ordered Sc0.5Al0.5N(11-20) surface (R3m, No. 160), 11.5 Å film
functional: BLYP
ionisation energy: 3.88 eV

Zr2Ag (I4/mmm), (001) surface, 18.2 Å film
functional: PET-MAD-S 1.6 (machine-learned potential)
γ_surf: 2.54 J/m2

SnCuO2 (P4mm, No. 99), nanosheet, 2 layers
functional: rev-vdW-DF2
remark: doubtful
cleavage energy: 0.28 J/m2

A-La2O3, V_{O}^× center (6-fold site), under +1.5% of biaxial strain in the (0001) plane, 30-atom cell, La-rich
functional: DFT (PBE)
remark: doubtful: it includes the strain energy of another functional's geometry
formation energy E_f: 0.53 eV

ordered GaTe0.5Se0.5 (P3m1, No. 156), nanosheet, 3 layers
functional: PBE0@PBE
computed lowest direct band-gap energy E_dir: 1.792 eV
expt.: GaTe0.5Se0.5 (alloy, monoclinic, C2/m): band gap 1.8 eV (nanostructure, photoluminescence)

MnFeTi2O6 (R3), V substituting for Ti (site 2 of 2), 1 in 8
functional: DFT (PBEsol)
remark: not the ground state; doubtful
a-axis length: 5.050 Å
unit-cell edge length c: 13.88 Å
⟨dNN⟩ (dopant site, 6-fold coordination): 1.955 Å
per-atom volume change ΔV/V0: -0.686 %

RuVO4(010) surface (P21/c, No. 14), 9.5 Å film
functional: DFT (PBE)
WF: 5.20 eV

In2ZnS4, V_{Zn}^× center in a sheet, 28-atom cell
functional: PW91
remark: doubtful: the moment doesn't fit the electron count, so bands are partly filled on this k-mesh
net spin magnetisation per cell: 2.124 Bohr magnetons
highest spin magnetic moment among all atomic sites: 0.650 Bohr magnetons

Ge2SiC (P3m1, No. 156)
functional: DFT (PBEsol)
density of electronic states g(E) within roughly 0.2 eV on either side of the Fermi level: 0.165 states/eV per atom
mean magnitude of the group velocity on the Fermi surface: 4.809 10⁵ m/s

FeB-type TiSi (Pnma), (001) surface, 12.3 Å film
functional: DFT (PBE)
remark: doubtful: it includes the strain energy of another functional's geometry
γ_surf: 2.39 J/m2

Zn2MgO3 (P3m1, No. 156), Mg_{i}^× center, under +0.75% of biaxial strain in the (0001) plane ({111} on the underlying cubic axes), 24-atom cell
functional: DFT (PBE)
computed max. energy gap near EF: 0.984 eV
computed electronic gap between occupied and empty levels: 0.000 eV
expt.: Zn2MgO3 (alloy, P63mc): band gap 3.99 eV (film, optical transmission)

spinel Cr2ZnS4
functional: DFT (PBE)
total magnetic moment per atom: 0.86 μ_B/atom
expt.: saturation moment per atom 0.8571 μB (single crystal, in a saturating field, 1.5 K, pulsed-field magnetisation)